First-principles data

formula, symmetry, system, experimental value, functional, result
ordered Zr0.5Ti0.5Se2, #10, -1% strain applied along the [010] axis, -, r²SCAN+D3(BJ), lowest q = 0 optical phonon frequency ν_opt (minus sign if imaginary) -51.13 cm^-1
BrCl3Cs2I2Pb2, #38, +5.4% shear deformation between [100] and [001], -, r2SCAN, lowest q = 0 optical phonon frequency ν_opt (minus sign if imaginary) 13.60 cm^-1
ordered BeS0.2Te0.8, #160, "(10-10) plane strained biaxially by +2%, remaining dimensions unchanged", -, SevenNet-l3i5 (machine-learned potential), lowest q = 0 optical phonon frequency ν_opt (minus sign if imaginary) 39.30 cm^-1
thortveitite-type scandium pyrosilicate, -, -, "thermal conductivity 9.3 W/(m K) (polycrystal, 295 K, steady-state thermoreflectance)", r2SCAN, lowest q = 0 optical phonon frequency ν_opt (minus sign if imaginary) 141.6 cm^-1; mean κ_lat (T = 300 K) 11.12 W m⁻¹ K⁻¹; direction-averaged lattice contribution to the thermal conductivity at room temperature with every element isotopically pure 11.13 W m⁻¹ K⁻¹